First-principles data

We ran DFT (r2SCAN) on FePd2Te2 (space group Ibam, #72) and found that its maximum local magnetic moment is 2.95 Bohr magnetons, its magnetic polarization J is 0.30 T, its abs((N_↑ − N_↓)/(N_↑ + N_↓)) at EF is 17 % and its energy advantage of parallel spin alignment over the best alternative arrangement is 4 meV per magnetic atom. We ran r2SCAN+rVV10 on KLaVO4 (space group P4/nmm, #129) and found that its maximum local magnetic moment is 0.68 Bohr magnetons, its magnetic polarization J is 0.00 T and its energy advantage of parallel spin alignment over the best alternative arrangement is -46 meV per magnetic atom. When Cs2AgF4 (space group Cmce, #64) is calculated with r2SCAN+rVV10 (remark: the magnetic order is undecided), the maximum local magnetic moment is 0.56 Bohr magnetons, the magnetic polarization J is 0.08 T and the energy advantage of parallel spin alignment over the best alternative arrangement is 0.0 meV per magnetic atom. In experiments on Cs2AgF4 (Cmce), the saturation moment per atom is 0.1286 μB (saturation magnetization). When Mn(NH2)2 (space group Ibam, #72) is calculated with r2SCAN+rVV10, the maximum local magnetic moment is 3.74 Bohr magnetons, the magnetic polarization J is 0.00 T and the energy advantage of parallel spin alignment over the best alternative arrangement is -300 meV per magnetic atom. We ran DFT-PBE on MnRuAl (space group Cmmm, #65) and found that its maximum local magnetic moment is 2.83 Bohr magnetons, its magnetic polarization J is 0.03 T, its abs((N_↑ − N_↓)/(N_↑ + N_↓)) at EF is 69 % and its energy advantage of parallel spin alignment over the best alternative arrangement is -198 meV per magnetic atom. We ran r2SCAN+rVV10 on CuBr2 (space group P21/c) and found that its maximum local magnetic moment is 0.49 Bohr magnetons, its magnetic polarization J is 0.00 T and its energy advantage of parallel spin alignment over the best alternative arrangement is -7.8 meV per magnetic atom. When CuBr2 (C2/m) is measured, the ordered moment is 0.39 μB (for Cu, 1.8 K, neutron powder diffraction). When RbCoS2 (space group I-42d, #122) is calculated with DFT (r2SCAN), the maximum local magnetic moment is 1.77 Bohr magnetons, the magnetic polarization J is 0.00 T, the abs((N_↑ − N_↓)/(N_↑ + N_↓)) at EF is 0.0 % and the energy advantage of parallel spin alignment over the best alternative arrangement is -148 meV per magnetic atom. We ran r2SCAN+U+rVV10 on molybdenum(IV) oxybromide (MoOBr2) (space group Immm, #71) and found that its maximum local magnetic moment is 1.10 Bohr magnetons, its magnetic polarization J is 0.00 T, its abs((N_↑ − N_↓)/(N_↑ + N_↓)) at EF is 0.0 % and its energy advantage of parallel spin alignment over the best alternative arrangement is -11 meV per magnetic atom. When Mn ferrite (MnFe2O4) (space group Imma, #74) is calculated with PBE+U, the maximum local magnetic moment is 4.12 Bohr magnetons, the magnetic polarization J is 0.73 T and the energy advantage of parallel spin alignment over the best alternative arrangement is -296 meV per magnetic atom. In experiments on MnFe2O4 (spinel, Fd-3m), the ordered moment is 4.6 μB (for Mn, 4.2 K, tetrahedral A-site average, about 81% Mn, rest Fe, neutron diffraction) and the saturation magnetisation is 0.52 T. When BaCe2O4 (space group Fd-3m, #227) is calculated with DFT (r2SCAN), the maximum local magnetic moment is 0.93 Bohr magnetons, the magnetic polarization J is 0.17 T and the energy advantage of parallel spin alignment over the best alternative arrangement is 1 meV per magnetic atom. When LiMn2FeC (space group P4/mmm, #123) is calculated with DFT (r2SCAN), the maximum local magnetic moment is 3.43 Bohr magnetons, the magnetic polarization J is 0.00 T, the abs((N_↑ − N_↓)/(N_↑ + N_↓)) at EF is 0.0 % and the energy advantage of parallel spin alignment over the best alternative arrangement is -22.5 meV per magnetic atom. We ran DFT (r2SCAN) on Sr2CrIrO6 (space group I4/m, #87) and found that its maximum local magnetic moment is 2.15 Bohr magnetons, its magnetic polarization J is 0.10 T, its abs((N_↑ − N_↓)/(N_↑ + N_↓)) at EF is 100 % and its energy advantage of parallel spin alignment over the best alternative arrangement is 36 meV per magnetic atom. We ran DFT (r2SCAN) on Cu2Co2SnS5 (space group C2, #5) and found that its maximum local magnetic moment is 2.16 Bohr magnetons, its magnetic polarization J is 0.00 T and its energy advantage of parallel spin alignment over the best alternative arrangement is -106 meV per magnetic atom. We ran r2SCAN+U on Mn3CrO8 (space group P2/m) and found that its maximum local magnetic moment is 2.60 Bohr magnetons, its magnetic polarization J is 0.49 T and its energy advantage of parallel spin alignment over the best alternative arrangement is -20 meV per magnetic atom. We ran DFT-PBE on Gd2GaAsS2 (space group P-3m1, #164) and found that its maximum local magnetic moment is 6.89 Bohr magnetons, its magnetic polarization J is 0.00 T and its energy advantage of parallel spin alignment over the best alternative arrangement is -8 meV per magnetic atom. We ran r2SCAN+U on Li4Co3CrO8 (space group R-3m, #166) and found that its maximum local magnetic moment is 2.37 Bohr magnetons, its magnetic polarization J is 0.00 T and its energy advantage of parallel spin alignment over the best alternative arrangement is -113 meV per magnetic atom.